We ran DFT-PBE on Ag₄GaMn₂Si (R3̄m) and found that its atomic volume is 16.4 Å³/atom.
When erniggliite (As₂S₆SnTl₂) is calculated with optB88-vdW, the atomic volume is 26.8 Å³/atom. As measured, As2S6SnTl2 (P-3) has a volume of 25.17 Å³/atom (diffraction).
When GaIn₃SSe₃ (P3m1) is calculated with DFT (LDA), the atomic volume is 25.7 Å³/atom.
We ran DFT-PBEsol on Y2PbZrO6 (R32) and found that its atomic volume is 14.6 Å³/atom.
We ran rVV10 on WMoSTe3 (P3m1) (+1% uniaxial strain along [1-100]) and found that its atomic volume is 24.5 Å³/atom.
When Li2AgAl (F-43m) is calculated with DFT-r2SCAN, the atomic volume is 15.4 Å³/atom. Experiment gives it a volume of 16.00 Å³/atom (diffraction).
When WZ InP is calculated with Vashishta (force field), the atomic volume is 25.8 Å³/atom. In experiments on InP (F-43m), the volume is 25.41 Å³/atom (diffraction).
When rock-salt TaC (Fm-3m) is calculated with SCAN, the atomic volume is 11.0 Å³/atom. As measured, it has a volume of 11.04 Å³/atom (diffraction).
When GeSn (P3m1) ((0001) plane strained biaxially by -1.2%) is calculated with PET-OMat-S (machine-learned potential), the atomic volume is 29.6 Å³/atom.
When C₃HfVW (P3̄m1) (P3̄m1 atomic arrangement with 0% mixed pairs) is calculated with DFT-PBE, the atomic volume is 10.6 Å³/atom.
We ran DFT-PBE on Au5Sn (R32) and found that its atomic volume is 19.0 Å³/atom. In experiments on Au5Sn (R32), the volume is 17.88 Å³/atom (diffraction).
When MgCd2ZnS4 (P3m1) (-2.4% uniaxial strain along [11-20]) is calculated with DFT-PBE (remark: doubtful: the cell isn't fully relaxed), the atomic volume is 23.9 Å³/atom.